When TiS3 (space group Cmcm) is calculated with HSE06+D3(BJ), the atomic volume is 17.5 A^3/atom. Experiment gives TiS3 (P21/m) a volume of 18.12 Å³/atom (293 K, diffraction).
When silicon carbide (SiC) (space group P3m1) (uniaxial strain ε = +3% along [11-20]) is calculated with Vashishta (force field), the atomic volume is 10.4 A^3/atom. Measurements on unstrained SiC (R3m) find a volume of 10.33 Å³/atom (diffraction).
When LaZn2 (space group P6/mmm) is calculated with PET-OMat-S (machine-learned potential), the atomic volume is 23.2 A^3/atom. Measurements on LaZn2 (Imma) find a volume of 23.00 Å³/atom (diffraction).
When In5GaAs2Sb4 (space group Cm) is calculated with vdW-DF3-opt1, the atomic volume is 31.6 A^3/atom.
We ran HSE06 on ScRhPtZn (space group F-43m) and found that its atomic volume is 15.2 A^3/atom.
We ran r²SCAN on InGa3P3Sb (space group P3m1) ((11-20)-plane biaxial strain: +1.6%) and found that its atomic volume is 24.2 A^3/atom.
We ran rVV10 on ThSe2Cl2 (space group C2/m) ((001)-plane biaxial strain: -1.5%) and found that its atomic volume is 29.1 A^3/atom.
We ran PBEsol on iron digermanide (FeGe2) (space group I4/mcm) (at a pressure of 9 GPa) and found that its atomic volume is 13.0 A^3/atom.
We ran MS1 on Cs2TiBr4Cl2 (space group I4/mmm) and found that its atomic volume is 35.9 A^3/atom.
When dolomite CaMgC2O6 (space group R-3) (uniaxial strain ε = +1% along [0001]) is calculated with LDA, the atomic volume is 10.3 A^3/atom. When unstrained CaMgC2O6 (R-3) is measured, the volume is 10.69 Å³/atom (diffraction).
We ran PBEsol on Zr2Pt2GePb (space group R3m) and found that its atomic volume is 20.7 A^3/atom.
When In4BSb5 (space group R3m) is calculated with SCAN+rVV10, the atomic volume is 31.1 A^3/atom.